DFT results

Al3 N8 Sc2 Y3 [Cm] by PET-OMAD-S (machine-learned potential) → lowest zone-centre optic mode frequency (negative when imaginary) 87.28 cm^-1
Bi1 In1 Se1 Te2, nanosheet by PW91 → E_vac − E_VBM 5.41 eV
O4 Ru1 [C2/c] by vdW-DF-C09 → electron effective mass 2.44 m_e
Bi2 S3, nanosheet by SCAN → CBM depth below vacuum 4.47 eV
rutile ZnF2 [P42/mnm] by DFT-PBE → volume per atom 12.2 Å³ per atom; vs measured: volume 11.56 Å³/atom (293 K, diffraction)
Ge3 S2 Sn1 Te2 [P4/mmm], at 1.5 GPa by DFT-r2SCAN → computed band gap 0.00 eV
GaN, sheet by PW91 → E_vac − E_VBM 5.38 eV
body-centered cubic Ta, at 4 GPa by spline MEAM (force field) → volume per atom 18.0 Å³ per atom; vs measured: Ta (Im-3m) at ambient pressure: volume 18.06 Å³/atom (diffraction)